Calculated properties

[SevenNet-l3i5 (machine-learned potential)] tetragonal CoTiSi (P4/nmm): volume = 13.3 Å³/atom
[HSE06+D3(BJ)] Hf2PtS4Se2 (P3m1): volume = 20.8 Å³/atom
[DFT-r2SCAN] hexagonal ZrN (P6̄2m), +1.2% isotropic strain within the (0001) plane: density of states within about 0.2 eV of the Fermi level = 0.657 states/eV per atom, energy relative to the unstrained cell = 5.402 meV/atom, mean in-plane stress, positive in tension = 5.398 GPa
[DFT-HSE06] tetragonal ZnPd₃Fe₂ (P4/mmm): density of states within about 0.4 eV of the Fermi level = 0.266 states/eV per atom, spin polarisation near the Fermi level = -35.52 %, largest spin moment on one atom = 3.535 μB
[DFT-HSE06] orthorhombic Cu₂SiS₃ (Cmc2₁): calculated smallest direct gap = 2.665 eV; vs expt.: Cu2SiS3 (Cc): band gap 2.56 eV (powder)
[DFT (LDA)] tetragonal Pd₃ScMg₂ (P4/mmm): density of states within about 0.2 eV of the Fermi level = 0.454 states/eV per atom
[AM05] BN (F-43m), +3.6% uniaxial strain along [001]: energy relative to the unstrained cell = 16.79 meV/atom, uniaxial stress, positive in tension = 26.11 GPa
[HSE06+BSE] rutile TiO2 (P42/mnm), +5.4% shear strain between [110] and [001]: refractive index at 589 nm with excitons = 2.733; vs expt.: unstrained TiO2 (rutile, P42/mnm): refractive index 2.7 (visible)
[optB88-vdW] LaSbS2F2 (Pmn21) (remark: doubtful): hole mass (harmonic mean over directions) = 1.541 m_e
[DFT-r2SCAN] tetragonal SnPdPt₂ (P4/mmm): calculated band gap = 0.00 eV
[optB88-vdW] trigonal Pb₂MgSSe₂ (P3̄m1): calculated band gap = 0.76 eV
[DFT-r2SCAN] monoclinic ZrRb₂Cl₂I₄ (C2/m), +0.5% isotropic strain within the (001) plane: calculated band gap = 2.27 eV
[PET-MAD-S 1.6 (machine-learned potential)] tetragonal CuO (P4₂/mmc), -2.4% uniaxial deformation along [100]: volume = 10.5 Å³/atom; vs expt.: unstrained CuO (C2/c): volume 10.13 Å³/atom (diffraction)
[DFT-r2SCAN] tetragonal InAu₅F₈ (I4̄), fixed Ag₅InF₈ cell: lowest optical phonon at the zone centre (negative if imaginary) = 17.30 cm⁻¹
[DFT-HSE06] tetragonal ordered Cd₀.₂₅Hg₀.₂₅Zn₀.₅Te (P4̄2m): calculated band gap = 1.25 eV
[EV93] trigonal W₃SSe₅ (P3m1), fixed Zr₃SSe₅ cell: density of states within about 0.2 eV of the Fermi level = 0.648 states/eV per atom
[DFT-HSE06] Lu2AlSi2 (Immm): volume = 19.1 Å³/atom; vs expt.: volume 19.07 Å³/atom (diffraction)
[DFT-PBEsol] tetragonal PdRuP (P4/nmm): volume = 14.3 Å³/atom
[rVV10] trigonal Ti₃STe₅ (P3m1): density = 5.623 g/cm³, mean distance to the nearest neighbour = 2.722 Å, lattice constant a = 3.743 Å, lattice constant c = 19.81 Å, mean distance from the Ti site to its first shell of neighbours = 2.723 Å
[DFT-PBEsol] orthorhombic TaTi₂N₃ (Immm): lowest optical phonon at the zone centre (negative if imaginary) = 110.1 cm⁻¹, electron-phonon coupling constant λ = 1.181, electrons' mean free path at 300 K = 2.519 nm
[DFT-r2SCAN] cubic ZnCuAuHf (F4̄3m) (remark: without LO-TO splitting): highest zone-center phonon frequency = 153 cm-1
[r2SCAN+D3(BJ)] orthorhombic SnCdBaO₄ (Pmc2₁): hole mass (harmonic mean over directions) = 2.707 m_e
[DFT-HSE06] PdAuAgIn (I-4m2): formation energy = -0.36 eV/atom
[RS-DDH] ScSbO4 (Cmmm), -1.6% uniaxial strain along [010]: calculated smallest direct gap = 3.833 eV
[DFT-r2SCAN] alpha-SnS (Pnma), at 4.5 GPa: calculated smallest direct gap = 0.949 eV; vs expt.: SnS (orthorhombic, Pnma) at ambient pressure: smallest direct gap 1.3 eV (approximate)
[DFT-r2SCAN] triclinic SnAlNaTe₃Se (P1): volume = 35.5 Å³/atom
[DFT-PBEsol] monoclinic ordered CaHf₀.₅Zr₀.₅P₂ (P2/m), fixed Sr₂HfZrP₄ cell: calculated band gap = 0.00 eV
[DFT-r2SCAN] alpha-Sn (Fd-3m), +0.5% biaxial strain in the (110) plane: density = 5.531 g/cm³, mean distance to the nearest neighbour = 2.847 Å, shortest distance from Sn to its first shell of neighbours = 2.847 Å, longest distance from Sn to its first shell of neighbours = 2.853 Å, strain normal to the (110) plane = -0.304 %; vs expt.: unstrained Sn (α (grey tin), Fd-3m): density 5.85 g/cm³ (274 K)
[r2SCAN+D3(BJ)-ATM+SOC] orthorhombic Mo₆B₃C (Amm2), -0.5% isotropic strain within the (001) plane: density of states within about 0.2 eV of the Fermi level = 0.468 states/eV per atom, energy relative to the unstrained cell = 0.709 meV/atom, mean in-plane stress, positive in tension = -2.082 GPa
[DFT-r2SCAN] alpha-Ti (P6₃/mmc), strained +1.5% in shear between [112̄0] and [11̄00]: density of states within about 0.2 eV of the Fermi level = 0.942 states/eV per atom, mean Fermi velocity = 3.091 10⁵ m/s, energy relative to the unstrained cell = 0.690 meV/atom, shear stress = 0.786 GPa
[DFT-PBEsol] BaCu3O4 (Cmmm), +3% biaxial strain in the (010) plane (remark: without LO-TO splitting): highest zone-center phonon frequency = 519 cm-1
[DFT-PBEsol] cubic InNi₄Nd (F4̄3m): formation energy = -0.34 eV/atom